crystal & space group & case & theory & remark & result & lab value \\
\hline
GeSi3O8 & C2 & Al substituting for Si (site 1 of 2), 1 in 6 & r2SCAN meta-GGA & - & ΔE$_{sub}$ 2.7 eV & - \\
hexagonal TaWSe$_{2}$Te$_{2}$ & P$\bar{6}$m2 & vanadium substituting for tungsten, substitution level 1/4 & SevenNet-l3i5 (machine-learned potential) & doubtful: it includes the strain energy of another functional's geometry & ΔE$_{sub}$ -0.7 eV & - \\
In2S3 & R-3c & - & WC & - & computed direct band gap 0.885 eV & In2S3 (β, I41/amd): smallest direct gap 2.03 eV (300 K, optical) \\
trigonal In$_{2}$GaAl$_{3}$N$_{6}$ & P31m & (10$\bar{1}$0) surface plane, t$_{film}$ = 14.8 Å & MACE-MPA-0+D3(BJ) (machine-learned potential) & - & E$_{surf}$ 1.8 J m-2 & - \\
LiI & - & thin film exposing the (110) face, slab thickness of about 11 Å & HSE06@PBE & - & conduction band minimum below the vacuum level 1.9 eV & - \\
monoclinic SnSi$_{2}$O$_{6}$ & C2 & - & DFT (PBEsol) & doubtful: it includes the strain energy of another functional's geometry & E$_{form}$ -2.3 eV per atom & - \\
Hf5CN4 & R-3m & - & DFT-LDA & - & lattice constant a 3.178 Å; c 38.78 Å & - \\
cubic Li$_{4}$Al$_{3}$GaC$_{4}$ & P$\bar{4}$3m & - & DFT (PBEsol) & doubtful & average volume per atom 10 Å³ per atom & - \\
hexagonal KCaCO$_{3}$F & P$\bar{6}$m2 & (11$\bar{2}$0) surface plane, t$_{film}$ = 5.2 Å & r2SCAN meta-GGA & - & computed band gap 4.7 eV & - \\
Cs4Pb4BrCl11 & Pm & - & DFT-LDA & - & average electron effective mass 0.75 m_0 & - \\
α-CsCl & Pm-3m & - & r2SCAN meta-GGA & - & average volume per atom 35 Å³ per atom & volume 34.84 Å³/atom (diffraction) \\
MgHgZnTe3 & P3m1 & (11-20) surface, 11.2 Å film & HSE06 hybrid DFT & - & computed direct band gap 2.015 eV & - \\
hexagonal YSc & P$\bar{6}$m2 & neutral yttrium vacancy (V$_\text{Y}$), (0001) biaxial strain ε = -2.4%, 36-atom cell, Y-rich limit & DFT (PBEsol) & - & ΔE$_{f}$ 1.7 eV & - \\
YNbO4 & P2/c & (010) surface, 10.8 Å film & PBE0@PBE & - & computed band gap 5.9 eV & YNbO4 (C2/c): optical gap 4.4 eV (at an unstated temperature, from Tauc plots of transmittance, on a single crystal) \\
PdPtSTe & R3m & - & rev-vdW-DF2 & - & average volume per atom 20 Å³ per atom & - \\
L12 ScPd$_{3}$ & Pm$\bar{3}$m & - & DFT (PBEsol) & - & lattice constant a 3.944 Å; crystallographic density D$_{x}$ 9.856 g cm⁻³; average distance from each atom to its closest neighbor 2.789 Å; shortest interatomic distance d$_{min}$ 2.789 Å & a = 3.969 Å (diffraction) \\
trigonal MnFePt & P3m1 & - & DFT-LDA & - & lattice constant a 2.563 Å; c 6.172 Å; crystallographic density D$_{x}$ 14.47 g cm⁻³; average distance from each atom to its closest neighbor 2.395 Å; shortest interatomic distance d$_{min}$ 2.311 Å & - \\
rhombohedral BiSb$_{3}$Se$_{6}$ & R3m & - & SevenNet-l3i5+D3(BJ) (machine-learned potential) & - & elastic constant C$_{44}$ 27.28 GPa; ν$_{H}$ 0.306 & - \\
tetragonal SrHBr & P4/nmm & - & WC & - & average volume per atom 21 Å³ per atom & volume 21.99 Å³/atom (diffraction) \\
hexagonal NbMoN$_{2}$ & P$\bar{6}$m2 & (11$\bar{2}$0) surface plane, t$_{film}$ = 7.3 Å & DFT (PBEsol) & - & E$_{surf}$ 2.0 J m-2 & - \\
monoclinic PbGa$_{2}$GeTe$_{2}$ & C2/m & two-dimensional crystal, 2L & DFT-LDA & - & density of states within about 0.2 eV of the Fermi energy 0.054 states/eV per atom & - \\
rhombohedral Hg$_{2}$PBr & R3m & two-dimensional crystal, 1 ML & DFT-LDA & - & energy of cleavage 0.2 J m-2 & - \\
trigonal Ge$_{2}$P$_{2}$Te & P$\bar{3}$m1 & - & PBE+D3(BJ) & - & E$_{form}$ 0.1 eV per atom & - \\
4H-Cu & P63/mmc & (0001) surface, 10.4 Å film & DFT (PBEsol) & doubtful: the k-mesh, or the interpolation on it, may be too coarse & E$_{surf}$ 1.6 J m-2 & Cu (Fm-3m): mean surface energy 1.72 J/m² (solid at melting point) \\